When a nanosheet of PtZrS2Se2 (+0.75% in-plane biaxial strain) is calculated with r2SCAN (remark: doubtful), the VBM depth below vacuum is 5.83 eV.
We ran r2SCAN on Sn2GeSiO8 in P2 and found that its unit-cell parameter a is 4.506 Å, its length of lattice vector b is 5.445 Å, its unit-cell parameter c is 4.908 Å, its calculated density is 6.436 g/cm^3, its average nearest-neighbor distance is 1.847 Å and its cell angle beta (conventional cell) is 93.02 deg.
When Cd2SSe in P3m1 (+1% uniaxial strain parallel to [0001]) is calculated with LDA, the wavenumber of the lowest-lying optical phonon at the Brillouin zone centre (negative if imaginary) is 39.48 cm^-1.
When rutile HfO2 in P42/mnm is calculated with SevenNet-0+D3(BJ) (machine-learned potential), the E_f is -3.62 eV atom⁻¹. In experiments on HfO2 (phase not stated), the formation enthalpy is -1145.5 kJ/mol, or -3.9574 eV/atom.
We ran GFN1-xTB (tight binding) on Mo3WS8 in P-6m2 (remark: doubtful: it relaxed to a cell whose proportions differ from the given one's by over 8%) and found that its wavenumber of the lowest-lying optical phonon at the Brillouin zone centre (negative if imaginary) is 13.79 cm^-1.
When fcc Ni is calculated with PBE, the volume is 10.9 Å3/atom. In the lab, Ni (Fm-3m) shows a volume of 10.94 Å³/atom (293 K, diffraction).
When Al2PSb in R3m ((11-20)-plane biaxial strain: -0.8%) is calculated with PBEsol, the strain component in the direction normal to (11-20) is 0.540 %.
We ran PBE on CoY3Si3 in C2/m and found that its volume is 19.7 Å3/atom.